{"compound": "Mg3PAs", "space_group": "Pmm2", "system": "neutral vacancy on the arsenic sublattice, relative to the pure elements, supercell of 30 atoms", "method": "PET-OMat-S (machine-learned potential)", "formation energy [eV]": 2.8}
{"compound": "Cu3Au-type NiPt3", "method": "MACE-MPA-0 (machine-learned potential)", "bulk modulus [GPa]": 240}
{"compound": "GeSb2Te4", "system": "neutral antisite antimony on the tellurium sublattice (next to 3 Ge and 3 Sb) in a sheet, relative to the pure elements, supercell of 28 atoms", "method": "SevenNet-0 (machine-learned potential)", "formation energy [eV]": 0.4}
{"compound": "wurtzite InN", "system": "(11-20) surface, 7.1 Å slab", "method": "PBE+D3(BJ)", "remark": "doubtful: it includes the strain energy of another functional's geometry", "surface energy [J/m²]": 1.6}
{"compound": "LiInTe2", "space_group": "P3m1", "system": "neutral Te vacancy (next to 1 In and 3 Li), 36-atom cell, from the pure elements", "method": "LAK", "remark": "doubtful: it includes the strain energy of another functional's geometry", "formation energy [eV]": 0.7}
{"compound": "wurtzite InP", "space_group": "P63mc", "system": "(11-20) surface, 4.2 Å slab", "method": "DFT-PBE", "electron affinity [eV]": 3.5, "experiment": "InP (zincblende, F-43m): electron affinity 4.35 eV (300 K)"}
{"compound": "MoSSe", "space_group": "Cm", "method": "r²SCAN+D3(BJ)", "computed widest gap near the Fermi level [eV]": 0.858, "computed gap between filled and empty levels [eV]": 0.858, "experiment": "MoSSe (P3m1): optical gap 1.68 eV (film, 1 layer, photoluminescence)"}
{"compound": "MnFeO3", "space_group": "R3c", "method": "DFT (LDA)", "remark": "not the ground state", "density of states within about 0.4 eV of the Fermi level [states/eV per atom]": 1.637, "largest spin moment on one atom [μB]": 0.001, "spin polarisation near the Fermi level [%]": -27.78}
{"compound": "In3AlGaP3As2", "space_group": "Cm", "method": "DFT-PBE", "mean distance from Ga to its 4 nearest neighbours [Å]": 2.471, "mean distance from Al to its 4 nearest neighbours [Å]": 2.436}
{"compound": "wurtzite GaAs", "space_group": "P63mc", "system": "(10-10) surface, 6.9 Å slab", "method": "HSE06@PBE", "ionization potential [eV]": 5.3, "experiment": "GaAs (F-43m): ionisation energy 5.4 eV (clean surface prepared in UHV, approximate)"}
{"compound": "TaNbCN", "space_group": "R3m", "system": "(11-20) surface, 9.4 Å slab", "method": "DFT-PBE", "work function [eV]": 3.9}
{"compound": "Sn2GeSi5", "space_group": "Pm", "system": "neutral Cu interstitial, 32-atom cell, from the pure elements", "method": "PET-OMAD-S (machine-learned potential)", "formation energy [eV]": 1.2}
{"compound": "rocksalt CaTe", "space_group": "Fm-3m", "system": "(0 0 1) surface, 12.6 Å slab", "method": "DFT-PBEsol", "mean distance to the nearest neighbour [Å]": 3.114, "distance between the film's outermost nuclei [Å]": 9.631, "shortest distance between two atoms [Å]": 3.074}
{"compound": "In4CN3", "space_group": "Pm-3m", "system": "P substituting for C, 1 in 4", "method": "DFT-PBEsol", "density of states within about 0.4 eV of the Fermi level [states/eV per atom]": 0.302}
{"compound": "CsC8", "space_group": "P6/mmm", "system": "(10-10) surface, 17.2 Å film", "method": "PW91", "density of states within about 0.2 eV of the Fermi level [states/eV per atom]": 0.382}
{"compound": "SiGe", "space_group": "P3m1", "system": "(11-20) surface, film thickness: 4.0 Å, termination: H", "method": "DFT-PBE", "distance between the film's outermost nuclei other than H [Å]": 1.991, "shortest distance between two atoms other than H [Å]": 2.356}
{"compound": "AlVC2", "space_group": "R3m", "system": "(11-20) surface, 9.8 Å film", "method": "DFT-PBE", "remark": "doubtful: it includes the strain energy of another functional's geometry", "surface energy [J/m²]": 2.0}
{"compound": "ZnSc2O4", "space_group": "R3m", "method": "DFT-PBE", "mean electron effective mass [electron masses]": 0.47}
{"compound": "TiSiC2", "space_group": "R3m", "system": "(11-20) surface, 8.0 Å slab", "method": "DFT-PBE", "surface energy [J/m²]": 1.9}
{"compound": "LaAlH6", "space_group": "R-3m", "system": "(11-20) surface, 16.1 Å slab", "method": "DFT-PBEsol", "distance between the film's outermost nuclei [Å]": 15.21, "shortest distance between two atoms [Å]": 1.704}
{"compound": "β-LiAg", "space_group": "Pm-3m", "method": "DFT-PBEsol", "volume [Å³ per atom]": 15, "experiment": "volume 15.90 Å³/atom (diffraction)"}
{"compound": "SnGePI", "system": "nanosheet", "method": "DFT-r2SCAN", "ionization potential [eV]": 5.3}
{"compound": "TiPtSeS2Te", "system": "sheet", "method": "DFT-PBE", "remark": "doubtful", "work function [eV]": 4.6}
{"compound": "Na2AgSn", "space_group": "P63/mmc", "system": "(10-10) surface, 4.2 Å slab", "method": "WC", "remark": "doubtful", "density of states within about 0.2 eV of the Fermi level [states/eV per atom]": 0.395}
{"compound": "GeBiSbTe4", "space_group": "R3m", "system": "nanosheet, thickness of 2 layers", "method": "DFT (LDA)", "remark": "doubtful", "work function [eV]": 5.4}
{"compound": "TiSiO4", "space_group": "I41md", "system": "vanadium substitutional on titanium, 25% V doping", "method": "DFT-r2SCAN", "net spin moment of the cell [μB]": 1, "largest spin moment on one atom [μB]": 0.847}
{"compound": "Co4Cu3Al7", "space_group": "P3m1", "method": "DFT-PBE", "lattice constant a [Å]": 2.749, "lattice constant c [Å]": 28.25}
{"compound": "SnGeSi4O12", "space_group": "C2", "method": "DFT-PBE", "mean electron effective mass [electron masses]": 0.66}
{"compound": "MoN", "space_group": "P63/mmc", "system": "(10-10) surface, 7.4 Å slab", "method": "DFT-PBE", "computed band gap [eV]": 0.0, "experiment": "bulk MoN (P63mc): band gap 0 eV (a metal, no gap)"}
{"compound": "HfNbZrTiO8", "space_group": "I-4", "method": "DFT-PBE", "density [g/cm³]": 6.701, "mean distance to the nearest neighbour [Å]": 1.956, "lattice constant a [Å]": 5.039, "lattice constant c [Å]": 10.51}
{"compound": "AlN", "system": "neutral vacancy on the aluminum sublattice in a sheet, 32-site supercell", "method": "PBE+D3(BJ)", "ionization potential [eV]": 5.1}
{"compound": "Zr2Sn2S3Se5", "space_group": "P1", "system": "arsenic substitutional on selenium (site 4 of 5), on 1 of 10 sublattice sites", "method": "PBE+D3(BJ)", "lattice constant a [Å]": 3.706, "lattice constant b [Å]": 6.467, "lattice constant c [Å]": 12.55, "mean distance from the doped site to its 3 nearest neighbours [Å]": 2.714, "change in volume per atom [%]": -0.501}